formula; symmetry; theory; remark; orientation-averaged shear modulus G [GPa]; aggregate Young's modulus [GPa]; orientation-averaged Poisson's ratio; second-order elastic constant C11 [GPa]; second-order elastic constant C12 [GPa]; second-order elastic constant C13 [GPa]; lab value
Pb; Fm-3m; vdW-DF3-opt2; -; 12.0; 33.1; 0.374; 51.9; 39.8; 39.8; shear modulus = 5.4 GPa, Young's modulus = 16 GPa, Poisson's ratio = 0.44 (polycrystal, 295 K), C11 = 49.5 GPa (single crystal), C12 = 41 GPa (fcc, single crystal)
Eu (europium); Im-3m; rev-vdW-DF2; -; 9.65; 24.2; 0.252; 20.5; 14.1; 14.1; Eu (bcc, Im-3m): shear modulus = 7.9 GPa (300 K), Young's modulus = 18.2 GPa (298 K), Poisson's ratio = 0.152
hcp elemental cadmium; -; revTPSS; -; 28.8; 74.8; 0.296; 135; 48.7; 41.8; shear modulus = 24 GPa (hexagonal), Young's modulus = 63 GPa, Poisson's ratio = 0.3 (293 K, isotropic solid), C11 = 115.8 GPa (single crystal, 298 K), C12 = 39.72 GPa (single crystal, 300 K), C13 = 40.5 GPa (single crystal, 298 K, adiabatic)
LiYF4 (lithium yttrium tetrafluoride); I41/a; RPBE; -; 30.8; 80.4; 0.306; 109; 42.3; 47.9; shear modulus = 32 GPa, Young's modulus = 75 GPa, Poisson's ratio = 0.33 (laser rod material), C11 = 121 GPa (tetragonal, single crystal, 298 K), C12 = 60.9 GPa (ultrasonic), C13 = 52.6 GPa (ultrasonic)
bertrandite (Be4Si2O9H2); -; LDA; -; 77.7; 171; 0.0991; 211; 4.1; 22.7; -
perovskite potassium trifluoronickelate; Pm-3m; PBEsol; -; 43.1; 111; 0.288; 165; 48.0; 48.0; shear modulus = 45.6 GPa (perovskite, 298 K, Hill average of measured single-crystal constants, ultrasonic pulse), Poisson's ratio = 0.273 (cubic perovskite, 298 K, Hill average of measured single-crystal elastic constants, ultrasonic pulse)
NaCl-type sodium bromide; -; revPBE; -; 9.73; 24.3; 0.248; 29.9; 9.1; 9.1; shear modulus = 11.6 GPa, Young's modulus = 29 GPa, Poisson's ratio = 0.267 (rock salt, 300 K, Hill average of single-crystal constants, ultrasonic pulse), C11 = 38.7 GPa (rock-salt, single crystal, 293 K), C12 = 10.13 GPa (single crystal, 298 K)
Na3Li(SO4)2·6H2O; R3c; AM05; -; 14.9; 37.8; 0.271; 50.1; 18.8; 15.5; -
Tl3AsSe3 (thallium arsenic selenide); R3m; BLYP; it relaxed far from the starting structure; 0.947; 2.52; 0.330; 6.2; 2.6; 1.6; C11 = 33.9 GPa (acoustic velocity)
Ir (iridium); -; SCAN; -; 262; 649; 0.238; 702; 268; 268; shear modulus = 214 GPa, Young's modulus = 517 GPa, Poisson's ratio = 0.26, C11 = 599.47 GPa (single crystal, 298 K), C12 = 242 GPa (single crystal, 300 K)
rock-salt nickelous oxide; -; r2SCAN+D3; D3 may have made this false; 102; 268; 0.309; 424; 140; 140; shear modulus = 84 GPa (298 K, fully dense), Young's modulus = 231.9 GPa (single crystal, 298 K), Poisson's ratio = 0.28 (single crystal, 298 K), C11 = 270 GPa, C12 = 125 GPa (298 K, ultrasonic)
hexagonal chromium(I) hydride; P63/mmc; PBE; -; 160; 395; 0.236; 434; 167; 142; -